DFT results

Zr2InS3 (space group P-3m1), at 0.5 GPa / LDA / electronic DOS in a window of about ±0.2 eV centered on the Fermi energy 0.455 states/eV per atom
TiMoN (space group I-4m2) / WC / electronic DOS in a window of about ±0.2 eV centered on the Fermi energy 0.544 states/eV per atom
IrCuAl (space group F-43m) / r2SCAN / mean atomic volume 15.0 A^3/atom
HgMgSe2 (space group P6_3mc) / PET-OMat-S (machine-learned potential) / formation energy from the elements -0.71 eV atom⁻¹
Na3Bi2 (space group C2/c), -2.4% uniaxial strain along [100] / PBEsol (remark: doubtful) / electronic DOS in a window of about ±0.2 eV centered on the Fermi energy 0.293 states/eV per atom
CsCoCl3 (space group R-3m) / WC (remark: not the ground state; doubtful) / electronic DOS in a window of about ±0.4 eV centered on the Fermi energy 0.583 states/eV per atom / degree of spin polarisation around EF -77.13 %
CdLaScO4 (space group I4mm) / PBEsol / formation energy from the elements -2.28 eV atom⁻¹
zirconium(II) chloride, 2D sheet / HSE06@PBE / E_vac − E_VBM 4.70 eV
Sr2HfZrO6 (space group P4/mmm) / HSE06@PBE / theoretical minimum vertical band gap 5.682 eV
Zr2AlN MAX phase, +2% biaxial strain in the (0001) plane / PET-MAD-S 1.6 (machine-learned potential) / mean atomic volume 16.9 A^3/atom
Pb2BiTaO6 (space group P4/mmm), at 6 GPa / revTPSS / electronic DOS in a window of about ±0.2 eV centered on the Fermi energy 0.189 states/eV per atom
CuH4CoO4 (space group P-1), -1.6% uniaxial strain along [100] / rVV10 / magnetization M 0.40 μ_B/atom
Al2PSb (space group P-4m2) / PBE / Debye temperature ΘD from the average sound velocity 367.8 K
W3SnSSe7 (space group P3m1) / PBE+rVV10L / electronic DOS in a window of about ±0.4 eV centered on the Fermi energy 0.171 states/eV per atom
orthorhombic perovskite lanthanum scandium oxide, +2% biaxial strain in the (001) plane, other dimensions held / PBE / theoretical VBM–CBM gap 3.90 eV [measured: unstrained LaScO3 (Pnma): band gap = 6.0 eV (onset of optical conductivity)]
SrCaTa2O6 (space group Amm2) / PBEsol / electronic DOS in a window of about ±0.2 eV centered on the Fermi energy 0.248 states/eV per atom
CdMnSeTe (space group R3m), +1% uniaxial strain along [0001] / LDA (remark: not the ground state) / magnetization M 1.25 μ_B/atom
InSb (space group Pmmn) / MACE-MPA-0 (machine-learned potential) / formation energy from the elements 0.01 eV atom⁻¹ [measured: InSb (F-43m): formation enthalpy = -0.158 eV/atom (298.15 K)]
Ba2TiPbO6 (space group Amm2) / r2SCAN / longest Ti–neighbour distance in the first coordination sphere 1.931 Å
KLiAu2S2 (space group Amm2), +0.8% biaxial strain in the (001) plane / r2SCAN+D3(BJ)-ATM (remark: without LO-TO splitting) / highest-frequency Γ mode without LO–TO splitting 337 cm-1
In2Ga3P5 (space group R3m), at 2 GPa / PET-OMAD-S (machine-learned potential) / mean atomic volume 21.6 A^3/atom
CuPTe2 (space group R-3m) / WC (remark: doubtful) / average Fermi velocity 8.893 10⁵ m/s
Pt6GeSi2 (space group P31m) / PBEsol / ρ 16.30 g/cm3 / mean nearest-neighbour (NN) spacing 2.431 Å / lattice constant a 6.612 Å / c-axis lattice parameter 3.495 Å / Pt-site bond distance averaged over the first neighbor shell 2.784 Å
Pb2SSe, 2D sheet, +4% uniaxial strain along a shortest lattice vector / vdW-DF-cx (remark: doubtful) / CBM depth below vacuum 3.47 eV